tetragonal zircon BVO, Ni_Bi center, 1/8 substitution by r²SCAN+rVV10 -> net magnetic moment of the simulation cell (spin only) 3 μB, maximum local spin moment 1.937 μB
NbSn2S6 in P-31m, sheet, 1 layer by mBEEF (remark: doubtful: the cells may differ in a second way, such as a distortion that only some of them made, so their differences needn't come from the stated change) -> WF 6.30 eV
BaPtZnIn in R3m, no. 160 by vdW-DF-cx -> density of states N(E) averaged over approximately EF ± 0.2 eV 0.501 states/eV per atom, average band velocity magnitude at EF 4.709 10⁵ m/s
AgCu5P in P4/mmm, no. 123, neutral V_Cu center (11-fold site), periodic cell with 28 atoms by GGA-PBEsol -> density of states N(E) averaged over approximately EF ± 0.4 eV 0.351 states/eV per atom
disilver trioxide in Fdd2, no. 43, Pb_Ag center, 1/12 substitution by rMS-RPBEl (remark: doubtful: it includes the strain energy of another functional's geometry) -> ΔE_sub -1.86 eV
A15 V3Pd in Pm-3n, no. 223, Nb_Pd center, 1/8 substitution by mBEEF (remark: doubtful: it includes the strain energy of another functional's geometry) -> ΔE_sub 0.71 eV
Pd5AuInSb in Amm2 by GGA-PBEsol -> mean Au–neighbor distance (12 nearest neighbors) 2.847 Å
Ag5Cu2 in I4/mmm, no. 139 by EAM (force field) (remark: without LO-TO splitting) -> highest phonon wavenumber at q = 0 (without LO–TO splitting) 213 1/cm
NbW2Mo in F-43m by MACE-MPA-0 (machine-learned potential) -> longitudinal sound velocity vl (polycrystalline) 5.928 km/s, polycrystalline shear wave velocity 2.975 km/s, Debye temperature ΘD from the average sound velocity 390.4 K
Sc4GeTeSe2 in P2/m, no. 10, neutral V_Se center (site 2 of 2), 32-atom host supercell, chemical potentials taken from the elemental phases by GGA-PBEsol -> formation enthalpy 3.99 eV
(11-20)-oriented CaAgF3 surface in R3c, no. 161, film thickness 5.9 Å by HSE -> conduction band minimum below the vacuum level 2.59 eV
CsAlTe2 in C2/c by DFT-LDA -> calculated largest eigenvalue gap in the neighborhood of the Fermi level 1.877 eV, calculated gap between the highest occupied and lowest unoccupied levels 1.877 eV
(100)-oriented Ba2IrO4 surface in I4/mmm, no. 139, film thickness 6.0 Å by SCAN+rVV10 -> calculated band gap 0.00 eV [measured: Ba2IrO4 (I4/mmm): band gap = 0.11 eV (film, 295 K, optical absorption edge)]
HfSe2 in C2/m by rVV10 -> harmonic mean of the directional hole effective masses 0.309 m_0, Voigt–Reuss–Hill shear modulus 18.33 GPa, Young's modulus (Voigt–Reuss–Hill average) 46.88 GPa, Poisson's ratio (Voigt–Reuss–Hill average) 0.279
Ag2Co2TeO6 in C2/m by r²SCAN+rVV10 -> net spin moment 0.55 μB per atom
Si2GeSn in Fmm2, Co substituting for Si, 1 in 16 by HSE -> calculated gap between the highest occupied and lowest unoccupied levels 0.000 eV
In2Al3As2Sb3 in Cm, Sn substituting for As (next to 1 Al and 3 In), 1 in 6 by optB88-vdW (remark: doubtful: it includes the strain energy of another functional's geometry) -> ΔE_sub 1.32 eV
Mg3La4 in P2/m, no. 10, neutral La_Mg center, periodic cell with 28 atoms by GGA-PBEsol -> density of states N(E) averaged over approximately EF ± 0.4 eV 1.367 states/eV per atom
Ta2WMo in P4/mmm by DFT-LDA (remark: doubtful: it includes the strain energy of another functional's geometry) -> formation energy from the elements -0.13 eV atom⁻¹
hexagonal Ti3Sn, Au_Sn center, 1/6 substitution by DFT-LDA -> density of states N(E) averaged over approximately EF ± 0.4 eV 1.285 states/eV per atom
ordered BeHg0.5Zn0.5S2 in Cm, no. 8, neutral V_S center (next to 1 Be, 2 Hg and 1 Zn), periodic cell with 32 atoms by vdW-DF-cx -> calculated largest eigenvalue gap in the neighborhood of the Fermi level 2.164 eV, calculated gap between the highest occupied and lowest unoccupied levels 2.164 eV
Fe13Ir3 in P4/mmm by HSE -> calculated band gap 0.00 eV
anti-ReO3-type sodium nitride, neutral V_N center, periodic cell with 32 atoms by HSE -> density of states N(E) averaged over approximately EF ± 0.4 eV 0.140 states/eV per atom
(110)-oriented AuAg8 surface in I4/mmm, no. 139, film thickness 6.1 Å by GGA-PBEsol -> surface energy γ 1.16 J m-2